Within PBEsol, YTaVFe<sub>3</sub> (R3m) is found to have a magnetic moment of 0.00 μB per atom. Within r2SCAN, ordered In<sub>0.5</sub>Ga<sub>2.5</sub>N<sub>2</sub> (P3m1) is found to have a magnetic moment of 0.00 μB per atom. ordered Rb<sub>0.5</sub>Na<sub>0.5</sub>NO<sub>3</sub> (I-42d) was studied in r2SCAN, where its volume equals 16.6 Å³ per atom. Within HSE06, YMnGeO<sub>5</sub> (C2/c) is found to have a mean altermagnetic splitting in HSE06 of 0.077 eV. Ta (Fm-3m) was studied in r2SCAN, where its volume equals 18.6 Å³ per atom. Experimentally, Ta (P-421m) has a volume of 18.34 Å³/atom (diffraction). Na<sub>3</sub>CrO<sub>4</sub> (Pmn2<sub>1</sub>) was studied in r²SCAN+U (remark: the magnetic order is undecided), where its magnetic moment equals 0.12 μB per atom. PtIn2Se5 (C2/m) was studied in r²SCAN+rVV10, where its magnetic moment equals 0.00 μB per atom. Within r²SCAN+rVV10, In<sub>3</sub>P<sub>2</sub> (P-4m2) is found to have a magnetic moment of 0.00 μB per atom.